Computed values

Compound; Symmetry; System; experiment; Functional; Plasma energy of the free electrons [eV]
D023-Ga3Zr; -; -; -; r2SCAN, from the optical spectrum; 4.96
AsIn4Se3; I4/mmm; -; -; r2SCAN+rVV10, from the optical spectrum; 6.30
C2HfTa3; P-3m1; -; -; r2SCAN, from the optical spectrum; 3.85
HoGeSi; Cmcm; -; -; r2SCAN, from the optical spectrum; 5.42
A15 PtV3; Pm-3n; wavelength: 633, thickness: 10; -; r2SCAN, from the optical spectrum; 2.73
IrLa4Se3; Cmmm; -; -; r2SCAN+rVV10, from the optical spectrum; 2.35
Ni15O16; R-3m; -; -; r2SCAN, from the optical spectrum; 0.80
ZrNbC2; R-3m; -; -; r2SCAN, from the optical spectrum; 5.69
Cu2La3Sn3; Cmcm; -; -; r2SCAN, from the optical spectrum; 1.87
Ca2Ga3Zn; Cm; -; -; r2SCAN, from the optical spectrum; 3.80
Cd2Na13; P-1; -; -; r2SCAN+rVV10, from the optical spectrum; 4.11
Rb2Sb3Te6; C2/m; wavelength: 633, thickness: 10; -; r2SCAN+rVV10, from the optical spectrum; 1.94
CdSb2Sn2; R-3m; -; -; r2SCAN+rVV10, from the optical spectrum; 5.99
CuO4Ru; Cmmm; -; -; r2SCAN, from the optical spectrum; 3.32
In8S; I4/mmm; -; -; r2SCAN, from the optical spectrum; 5.96
G-phase Ge7Mg6Ni16; -; -; -; r2SCAN, from the optical spectrum; 2.43
CoGa4; R-3m; -; -; r2SCAN, from the optical spectrum; 6.07
Zr3Fe4Si4; Immm; -; -; r2SCAN, from the optical spectrum; 1.90
PRhSc; Pnma; -; -; r2SCAN+rVV10, from the optical spectrum; 2.93
Sn4SbTe3; R-3m; -; -; r2SCAN, from the optical spectrum; 4.03
GeHf; Pnma; -; -; r2SCAN+rVV10, from the optical spectrum; 2.67
3R-tantalum disulphide; -; -; TaS2 (P63/mmc): plasma energy = 2.98 eV (single crystal, in the basal plane, in-plane reflectivity); r2SCAN, from the optical spectrum; 3.04
L12 Pt3Sc; Pm-3m; -; -; r2SCAN, from the optical spectrum; 4.95
As2NbNi; Pnma; -; -; r2SCAN, from the optical spectrum; 2.70
1T-titanium(IV) telluride; P-3m1; -; -; r2SCAN, from the optical spectrum; 3.00
BaCuSn2; Cmcm; -; -; r2SCAN+rVV10, from the optical spectrum; 4.18
MgSb2Zn2; P-3m1; -; -; r2SCAN, from the optical spectrum; 2.04
RuTi5; C2/m; -; -; r2SCAN, from the optical spectrum; 3.12
rocksalt dysprosium monobismuthide; -; -; -; r2SCAN, from the optical spectrum; 2.29
Mo4Nb3Ti2; P-3m1; -; -; r2SCAN, from the optical spectrum; 5.08
Ca3Ni4As4; Immm; -; -; r2SCAN, from the optical spectrum; 3.53
L12 Fe3Ge; -; -; -; r2SCAN, from the optical spectrum; 5.41